First-principles data

| Crystal | Space group | Case | Method | Remark | Result | experiment |
|---|---|---|---|---|---|---|
| AlCsAsH | P3m1 | biaxial ε_∥ = +2.4%, (0001) plane | TM | - | volume per atom 24.7 Å³/atom | - |
| SnCu2Sb | P-6m2 | - | r2SCAN meta-GGA | - | volume per atom 19.0 Å³/atom | - |
| Dy2MgS3 | P-3m1 | - | GGA-PBEsol | - | volumetric mass density 6.247 g/cm3; mean NN distance 2.663 angstrom; lattice parameter along the a axis 3.797 angstrom; cell parameter along the c axis 9.484 angstrom; average Dy-site bond length (6 nearest neighbors) 2.746 angstrom | - |
| CaSrSTe | R3m | - | HSE06 hybrid DFT | - | elastic stiffness c13 28.89 GPa; elastic stiffness c33 76.72 GPa; elastic stiffness c44 34.97 GPa; Poisson's ratio (Hill) 0.235; v_L (polycrystal) 4.544 km/s; transverse wave speed c_T in a polycrystalline solid 2.675 km/s | - |
| α-tungsten carbide | - | - | DFT-LDA | - | volume per atom 10.1 Å³/atom | volume 10.32 Å³/atom (diffraction) |
| Fe5Pt3 | I-4m2 | - | r2SCAN meta-GGA | - | ΔE_f -0.23 eV/atom | - |
| hafnium triselenide | P21/m | biaxial ε_∥ = -2%, (001) plane | rev-vdW-DF2 | - | electronic density of states near the Fermi level (within about 0.2 eV) 0.204 states/eV per atom; total energy per atom referenced to zero strain 7.503 meV per atom; mean in-plane stress σ_∥ (positive = tensile) -2.421 GPa | - |
| Ti2HfSe6 | C2/m | - | mBEEF | - | theoretical minimum direct band gap 0.331 eV | - |
| SrMgSb | I4/mmm | - | BEEF-vdW | - | ΔE_f -0.72 eV/atom | - |
| AgCo2Ru2 | I4mm | - | rVV10 | doubtful | net spin moment 0.21 μ_B/atom | - |
| Pb3Mg2S4Se | Imm2 | - | GGA-PBEsol | - | volume per atom 30.1 Å³/atom | - |
| HgZnMg2SSe3 | Pm | - | LMBJ | - | effective mass of electrons 0.21 m_e | - |